| formula | space group | theory | result | measured |
|---|---|---|---|---|
| Ca4OCl6 | P63mc | r²SCAN+rVV10 | magnetic moment 0.00 μB/atom | - |
| GdNaSe2 | R-3m | PBE | max. atomic moment 6.90 μB; spontaneous magnetization 0.00 T; energy change from FM to the most stable non-FM ordering -5 meV per magnetic atom | - |
| Cr3Zn2O8 | R-3m | r²SCAN+U | ρ_calc 4.99 g/cm^3; energy above the convex hull of competing phases 95 meV per atom | - |
| Al4Fe8Ce | I4/mmm | r²SCAN | magnetic moment 1.41 μB/atom | - |
| La2K2O2Br5 | I4/mmm | r²SCAN | formation energy -2.48 eV per atom | - |
| Hg3PdRb | P63/mmc | r²SCAN+rVV10 | magnetic moment 0.00 μB/atom | - |
| Cr3Al5O12 | P1 | r²SCAN+U | V/N 9.0 Å^3/atom | - |
| TlRbSeO3 | P-3m1 | HSE06 | calculated lowest direct bandgap 3.81 eV | - |
| AgNaBr4 | P-1 | r²SCAN+rVV10 | V/N 28.7 Å^3/atom | - |
| HfZnF6 | P42/m | HSE06 | calculated lowest direct bandgap 8.60 eV | - |
| alpha-bismuth monobromide | - | HSE06 | calculated lowest direct bandgap 1.07 eV | band gap 0.26 eV (4.2 K, scanning tunnelling spectroscopy away from step edges) |
| IrRh2O6 | P42/mnm | r²SCAN | calculated Eg 0.00 eV | - |
| CuBa2O2Cl2 | I4/mmm | r²SCAN+rVV10 | ρ_calc 5.35 g/cm^3; energy above the convex hull of competing phases -4 meV per atom; E_coh per atom 4.84 eV per atom | - |
| Mg2MnPBr3 | P3m1 | r²SCAN | formation energy -1.32 eV per atom | - |
| U2Ru3Pt3 | Pmmm | r²SCAN | ρ_calc 17.17 g/cm^3; E_coh per atom 6.47 eV per atom; density of states at the Fermi energy 1.257 per eV per atom | - |
| HgPbF3 | P-3m1 | HSE06 | calculated lowest direct bandgap 4.20 eV; ρ_calc 7.97 g/cm^3; energy above the convex hull of competing phases 17 meV per atom | - |